NaZnSb (P4/nmm): calculated and measured properties

Thermal expansion at 300 K. Calculations give 30.5 10⁻⁶/K with PBEsol, fully quasi-harmonic and 26 10⁻⁶/K with PBEsol, quasi-harmonic to first order. In the lab it is 31.9 10⁻⁶/K (tetragonal PbClF (Cu2Sb) type, 298 to 868 K, high-temperature synchrotron powder XRD).

Volume. Calculations give 24.23 Å³/atom with r2SCAN, 25.55 Å³/atom with SevenNet-0 (machine-learned potential), 24.09 Å³/atom with PET-MAD-S 1.6 (machine-learned potential), 24.61 Å³/atom with HSE06, 23.81 Å³/atom with r2SCAN+rVV10, 25.54 Å³/atom with CHGNet 0.3.0 (machine-learned potential), 22.53 Å³/atom with LDA, 23.81 Å³/atom with PET-OMAD-S (machine-learned potential), 25.17 Å³/atom with PET-OMat-S (machine-learned potential), 23.83 Å³/atom with PBEsol, 25.33 Å³/atom with MACE-MPA-0 (machine-learned potential), 23.85 Å³/atom with HSEsol, 23.73 Å³/atom with WC and 24.99 Å³/atom with PBE. Measurements give 24.61 Å³/atom (diffraction).

Lattice constant a. Calculations give 4.463 Å with PBE, 4.421 Å with r2SCAN and 4.396 Å with PBEsol. Measurements give 4.42 Å (tetragonal PbClF (Cu2Sb) type, single crystal, 173 K, single-crystal X-ray diffraction), 4.44 Å (diffraction) and 4.442 Å.

Lattice constant c. Calculations give 7.399 Å with PBEsol, 7.427 Å with r2SCAN and 7.488 Å with PBE. Experiment gives 7.478 Å (tetragonal PbClF (Cu2Sb) type, single crystal, 173 K, single-crystal X-ray diffraction).